According to DFT (PBE), CuP2 [P2_1/c] has a theoretical widest gap near the Fermi level of 0.806 eV and a theoretical gap between filled and empty levels of 0.806 eV. In the lab, it shows a band gap of 1.55 eV (optical absorption edge at room temperature). At the HSEsol level, the neutral lithium interstitial (Li_i) in La5O9Y [Cm] (30-atom cell) shows a theoretical widest gap near the Fermi level of 4.063 eV, a theoretical gap between filled and empty levels of 0.827 eV, a net spin moment of the cell of 1 μB and a largest spin moment on one atom of 0.031 μB. At the mBJ level, BeS3SeZn3 [P3m1] shows a theoretical widest gap near the Fermi level of 3.315 eV and a theoretical gap between filled and empty levels of 3.315 eV. According to hybrid DFT (HSE06), Cd2MgO6Zn3 [Cm] has a theoretical widest gap near the Fermi level of 2.047 eV and a theoretical gap between filled and empty levels of 2.047 eV. According to DFT (PBE), a substitutional gallium impurity at the germanium site (Ga_Ge) (4-fold site) in Ge5N8Si [F-43m] (1 in 10) has a theoretical widest gap near the Fermi level of 2.051 eV and a theoretical gap between filled and empty levels of 0.000 eV. According to GFN1-xTB (tight binding), S5Se3W4 [Pm] (remark: doubtful: it relaxed to a cell whose proportions differ from the given one's by over 8%) has a theoretical widest gap near the Fermi level of 1.567 eV and a theoretical gap between filled and empty levels of 1.567 eV. According to DFT (PBEsol), CdMg2Te4Zn [P1] has a theoretical widest gap near the Fermi level of 1.243 eV and a theoretical gap between filled and empty levels of 1.243 eV. At the DFT (PBE) level, calcite-type BGaO3 shows a theoretical widest gap near the Fermi level of 3.804 eV and a theoretical gap between filled and empty levels of 3.804 eV. According to DFT (PBEsol), HfO4Zr [P-42_1m] has a theoretical widest gap near the Fermi level of 3.770 eV and a theoretical gap between filled and empty levels of 3.770 eV. According to HSE06@PBE, alpha-Ga2O3 [R-3c] has a theoretical widest gap near the Fermi level of 4.407 eV and a theoretical gap between filled and empty levels of 4.407 eV. Experiment gives it a band gap of 5.1 eV (α, corundum). According to PBE0, a neutral cesium vacancy (V_Cs) (site 1 of 2) in Br3Cs2I3Mg2 [P-6m2] (30-atom cell) has a theoretical widest gap near the Fermi level of 4.520 eV, a theoretical gap between filled and empty levels of 0.809 eV, a net spin moment of the cell of 1 μB and a largest spin moment on one atom of 0.074 μB. According to DFT (PBEsol), the neutral hydrogen interstitial (H_i) in GeO4Si [Pc] (24-atom cell) has a theoretical widest gap near the Fermi level of 2.508 eV and a theoretical gap between filled and empty levels of 0.497 eV. According to DFT (LDA), a neutral arsenic vacancy (V_As) in AsCa2Cl [P3m1] (36-atom cell) (remark: doubtful: a missing or small moment may come from starting with too little spin, or none) has a theoretical widest gap near the Fermi level of 0.918 eV and a theoretical gap between filled and empty levels of 0.000 eV. At the TPSS level, Ba2CaMoO6 [I4/m] shows a theoretical widest gap near the Fermi level of 2.380 eV and a theoretical gap between filled and empty levels of 2.380 eV. According to HSE06@PBE, sphalerite-type CdSe has a theoretical widest gap near the Fermi level of 1.370 eV and a theoretical gap between filled and empty levels of 1.370 eV. When CdSe (F-43m) is measured, the band gap is 1.7 eV (sphalerite, 300 K, direct). According to PBE0@PBE, HfMg2O6Si [R3] has a theoretical widest gap near the Fermi level of 7.629 eV and a theoretical gap between filled and empty levels of 7.629 eV. At the PBE0@PBE level, a neutral phosphorus-on-gallium antisite (P_Ga) (site 1 of 2) in AlGa2In2P5 [Cm] (30-atom cell) shows a theoretical widest gap near the Fermi level of 1.187 eV and a theoretical gap between filled and empty levels of 1.187 eV. At the MS2 level, MgCdS2 [R-3m] shows a theoretical widest gap near the Fermi level of 1.850 eV and a theoretical gap between filled and empty levels of 1.850 eV. At the DFT (PBE) level, a neutral silicon vacancy (V_Si) (site 2 of 2) in GeO8Si3 [C2/m] (36-atom cell) (remark: doubtful: the moment doesn't fit the electron count, so bands are partly filled on this k-mesh) shows a theoretical widest gap near the Fermi level of 3.648 eV and a theoretical gap between filled and empty levels of 0.000 eV. At the DFT (PBEsol) level, a substitutional titanium impurity at the aluminum site (Ti_Al) (site 1 of 5) in Al5As2P3 [R3m] (1 in 15) shows a theoretical widest gap near the Fermi level of 0.911 eV and a theoretical gap between filled and empty levels of 0.000 eV. At the DFT (PBEsol) level, a substitutional thallium impurity at the cadmium site (Tl_Cd) in defect chalcopyrite CdGa2Se4 (1 in 5) (remark: doubtful: the moment doesn't fit the electron count, so bands are partly filled on this k-mesh) shows a theoretical widest gap near the Fermi level of 0.811 eV and a theoretical gap between filled and empty levels of 0.000 eV. Experiment gives undoped CdGa2Se4 (I-4) a band gap of 2.43 eV (single crystal, photoelectric measurements). At the hybrid DFT (HSE06) level, a neutral tellurium-on-selenium antisite (Te_Se) in Cu2Li2SeTe [P4mm] (24-atom cell) shows a theoretical widest gap near the Fermi level of 1.627 eV and a theoretical gap between filled and empty levels of 1.627 eV. According to DFT (r2SCAN), CsMnSb [P4/nmm] has a theoretical widest gap near the Fermi level of 0.977 eV and a theoretical gap between filled and empty levels of 0.977 eV. At the r2SCAN+D3(BJ) level, a substitutional sodium impurity at the strontium site (Na_Sr) in CaO6SrTi2 [I-42m] (1 in 4) shows a theoretical widest gap near the Fermi level of 2.651 eV and a theoretical gap between filled and empty levels of 0.000 eV.